- rhombohedral BiAlO3 [R3c]: PBEsol calculated band gap 2.79 eV
- tetragonal NiRuScGe2 [I-4m2]: OFR2 calculated band gap 0.00 eV
- orthorhombic RhFeLa2Ge4 [Amm2], +0.75% biaxial strain parallel to (010): r²SCAN calculated band gap 0.00 eV
- orthorhombic Fe2Ti2Zr2As3 [Imm2]: PBEsol+DMFT calculated band gap 0.00 eV
- orthorhombic SnCa2Ba [Cmcm], +0.8% biaxial strain parallel to (001): HSE06 calculated band gap 0.00 eV
- tetragonal Rh2Sr2GeSi [P4mm], -3% biaxial strain in (001), no Poisson relaxation: HSE06 calculated band gap 0.00 eV
- tetragonal CaHF (calcium fluoride hydride) [P4/nmm]: HSE06 calculated band gap 3.83 eV
- rhombohedral MgSn2Pb2S5 [R3m], under an applied pressure of 2 GPa: PBEsol calculated band gap 0.00 eV
- Mn4Co8ZnIn3 [Pm-3m], +1% biaxial strain in the (110) plane: HISS calculated band gap 0.00 eV
- hexagonal WMnN2 [P6_3/mmc]: WC calculated band gap 0.00 eV
- tetragonal HgZnCuBS4 [I-4], using the CuZnHgBSe4 cell parameters: PBEsol calculated band gap 0.22 eV
- In2AlSe4 [P-42c]: PBEsol calculated band gap 0.00 eV
- 1T-platinum disulphide, +3.38% shear deformation between [1-100] and [0001]: DD-PBE0 calculated band gap 0.94 eV [observed: unstrained PtS2 (P-3m1): band gap 0.7 eV (powder, quoted from Hulliger)]
- orthorhombic ZrIn2MgN4 [Pmm2]: BLYP calculated band gap 0.38 eV
- tetragonal Ga2Te5 (digallium pentatelluride) [I4/m], ε_[100] = +3%, uniaxial: DSH calculated band gap 1.76 eV [observed: Ga2Te5 (I4/m): smallest direct gap 1.36 eV (film, optical absorption corrected for scattering)]
- Sn2Pb2SSe3 [P3m1], at 3 GPa: evGW0@r2SCAN calculated band gap 0.71 eV